Simulation summary

- YScCu2O2TeSe [Imm2]: MS0 (remark: doubtful) hole effective mass (harmonic mean over directions) 0.550 m₀
- spinel nickel germanate, In incorporated on the Ni sublattice, site fraction 1/8: r2SCAN meta-GGA substitutional energy 0.86 eV
- trigonal ordered Cd0.25Zn0.75Se0.5Te0.5(11-20) surface [P3m1, No. 156], 6.3 Å thick layer: HSE06 hybrid DFT E_vac − E_CBM 3.35 eV
- PdNi4In [F-43m], Pb substituting for In, 1 in 4: PET-MAD-S 1.6 (machine-learned potential) substitutional energy 1.24 eV
- hexagonal Hf6CoIn2 [P-62m, No. 189]: DFT-LDA calculated band gap 0.00 eV
- trigonal Pb5CdS6 [P-3m1, No. 164], neutral vacant S site (site 2 of 3), calculated in a cell of 36 atoms: B3LYP calculated widest band gap in the vicinity of the Fermi level 1.136 eV, calculated E_gap (HOMO-LUMO) 1.136 eV
- tetragonal double perovskite Cs2AgAuCl6, I incorporated on the Cl sublattice (next to 1 Au), site fraction 1/18: r2SCAN meta-GGA (remark: doubtful: two programs disagree under PBEsol) mean distance between the dopant and the closest atom 2.620 Å
- orthorhombic In2CrTeO8(010) surface [Cmmm, No. 65], 6.9 Å thick layer: DFT (PBEsol) surface energy γ 0.47 J m-2
- tetragonal AlB2P2As(100) surface [I-4m2, No. 119], 5.2 Å thick layer: r2SCAN meta-GGA (remark: doubtful: the cell's symmetry or starting geometry may have kept it from a lower structure) workfunction 5.26 eV
- ZnInAsSe [R3m], (11-20) surface, 12.5 Å film: HSE06 hybrid DFT calculated minimum direct band gap 1.738 eV
- Heusler NbCo2Al [Fm-3m], neutral Al vacancy, 32-atom cell, from the pure elements: r2SCAN meta-GGA ΔEf 4.44 eV
- SrAg9Zn3 [C2/m], neutral O interstitial, 26-atom cell: HSE03 N(E) within ~0.4 eV of EF 0.279 states/eV per atom
- monoclinic MgCdZn4O6(100) surface [C2/m, No. 12], 6.5 Å thick layer: HSE06 hybrid DFT calculated minimum direct band gap 2.205 eV
- pyrite-type GeN2 [Pa-3], (001) surface, 7.0 Å film: revTPSS (remark: doubtful: it includes the strain energy of another functional's geometry) surface energy γ 1.78 J m-2
- CaCuIn2 [Cmcm], (010) surface, 16.0 Å film: BLYP workfunction 2.68 eV
- TiNbGaC [P-3m1], neutral Ga vacancy, 32-atom cell: DFT (PBEsol) N(E) within ~0.4 eV of EF 0.439 states/eV per atom
- tetragonal NpOSe [P4/nmm, No. 129], neutral vacant O site, 24-atom cell, μi = μi(pure element): SCAN+rVV10 (remark: doubtful: it includes the strain energy of another functional's geometry) ΔEf 5.03 eV
- tetragonal MgPdGa(100) surface [I4mm, No. 107], 8.1 Å thick layer: WC workfunction 3.60 eV
- cubic Fr2KAlCl6(110) surface [Fm-3m, No. 225], 15.0 Å thick layer: HSE06 hybrid DFT calculated band gap 5.25 eV
- Cr3Si-type Mo3Sn: r2SCAN meta-GGA volume per atom 16.6 Å³/atom
- tetragonal TiNi2Cu [P4/mmm, No. 123], neutral Ti antisite on the Ni site, calculated in a cell of 32 atoms: r2SCAN meta-GGA average outward displacement of the defect's nearest neighbors 0.072 Å, maximum host-atom displacement Δr_max 0.105 Å
- orthorhombic RuNi3Si8 [Fmmm, No. 69], neutral vacant Si site (site 1 of 2), 24-atom cell, μi = μi(pure element): HSE06 hybrid DFT (remark: doubtful: it includes the strain energy of another functional's geometry) ΔEf 1.98 eV
- tetragonal SrB2C2(100) surface [P4/mbm, No. 127], 10.8 Å thick layer: PET-OMat-S (machine-learned potential) surface energy γ 1.95 J m-2
- MgAg2Cu, (100) surface slab, thickness ≈ 10 Å, indexed as {110} in the underlying tetragonal cell, Au substituted for the outermost Ag: r2SCAN meta-GGA workfunction 4.21 eV
- orthorhombic Ti5Sb(100) surface [Cmmm, No. 65], 12.0 Å thick layer: DFT (PBEsol) workfunction 4.00 eV
- trigonal ordered Mg0.25Zn0.75Se0.75Te0.25 [P3m1, No. 156], neutral Te antisite on the Se site (next to 1 Mg and 3 Zn), 32-atom cell, μi = μi(pure element): DFT (PBEsol) ΔEf 0.59 eV
- monoclinic In5GaAs2Sb4(100) surface [C2, No. 5], 13.4 Å thick layer: HISS E_vac − E_CBM 4.14 eV
- tetragonal MgY2CoC [P4/mmm, No. 123]: r2SCAN meta-GGA lattice parameter along the a axis 5.081 Å, unit cell dimension c 3.652 Å
- tetragonal LaPtGa3(100) surface [I4mm, No. 107], 4.3 Å thick layer: MACE-MPA-0 (machine-learned potential) surface energy γ 1.00 J m-2
- hexagonal PdSn [P6_3/mmc, No. 194]: r2SCAN meta-GGA volume per atom 20.1 Å³/atom [measured: PdSn (Pnma): volume = 18.74 Å³/atom (diffraction)]
- tetragonal Cu9Al2Ge [P4/mmm, No. 123], neutral vacant Cu site (site 1 of 4), 48-atom cell, μi = μi(pure element): r2SCAN+D3(BJ) ΔEf 0.66 eV
- SnZnTe2 [P63mc]: HSE06+D3(BJ) calculated minimum direct band gap 0.825 eV